PBE gives a Bi-for-Ge substitution in ordered Si0.5Ge0.5 (P3m1, #156) (1 out of 18) (remark: doubtful: it includes the strain energy of another functional's geometry) a substitution energy of 1.6 eV.

PBE predicts that ordered In0.6Al0.4As0.8Sb0.2 (11-20) (R3m, #160) (d_slab = 4.3 Å) has an ionization potential of 5.2 eV.

WC predicts that Pd2Pt (001) (I4/mmm, #139) (d_slab = 17.8 Å) (remark: doubtful: it includes the strain energy of another functional's geometry) has a surface energy of 1.9 J/m².

SevenNet-l3i5 (machine-learned potential) predicts that an O-for-N substitution (site 2 of 2) in NbTa5N3 (Cm, #8) (1 out of 9) has a substitution energy of 0.2 eV.

LDA gives a Li-for-Cu substitution in Sn3CuO4 (P4mm, #99) (1 out of 4) a substitution energy of -2.6 eV.

PBE predicts that a neutral Mg monovacancy (next to 1 Al, 1 Bi and 10 Mg) in BiAlMg14 (P-6m2, #187) (32-site supercell) has a density of states within about 0.4 eV of the Fermi level of 0.449 states/eV per atom.

SevenNet-0 (machine-learned potential) predicts that TiWTa4C6 (C2/m, #12) has a shear modulus (Hill average) of 102.2 GPa, a Young's modulus (Hill average) of 276.4 GPa, a Poisson's ratio (Hill average) of 0.352, a longitudinal speed of sound in a polycrystal of 5.879 km/s, a transverse speed of sound in a polycrystal of 2.806 km/s and an elastic Debye temperature of 423.1 K.

As measured, LuCl3 (C2/m) has a formation enthalpy of -227.8 kcal/mol (298 K, solution calorimetry). LDA gives LuCl3 (C2/m, #12) (remark: doubtful: it includes the strain energy of another functional's geometry) a formation energy of -2.4 eV per atom.

LDA gives a two-dimensional structure of romarchite (SnO) (1 layer thick) a cleavage energy of 0.6 J/m².

r2SCAN predicts that MoPt2-type Ni2V (100) (d_slab = 7.5 Å) has a surface energy of 2.9 J/m².

r2SCAN predicts that Tl3Th (111) (Pm-3m, #221) (d_slab = 8.2 Å) has a work function of 3.8 eV.

r2SCAN predicts that the (010) surface of YScInN3 (Imm2) (4.7 Å film) has a surface energy of 1.0 J/m².

PBEsol predicts that a Zn-for-In substitution in ordered In0.5Al0.5P0.5As0.5 (R3m, #160) (biaxially strained by -1.5% in the ordered crystal's own (0001) plane, 1 out of 7) has a lattice constant a of 4.014 Å, a lattice constant c of 20.16 Å, a mean distance from the doped site to its 4 nearest neighbours of 2.391 Å and a change in volume per atom of -0.481 %.

In experiments on SnCo2V (Fm-3m), a = 5.98 Å (diffraction). PBEsol predicts that full-Heusler SnCo2V has a lattice constant a of 5.937 Å.

PBEsol gives a thin (100)-oriented layer of CoP (thickness ≈ 8 Å, B substituted for the outermost P) a density of states within about 0.2 eV of the Fermi level of 0.622 states/eV per atom.

PBE gives the (010) surface of In2AsSb (Cm) (5.7 Å film) (remark: doubtful: it includes the strain energy of another functional's geometry) a surface energy of 0.2 J/m².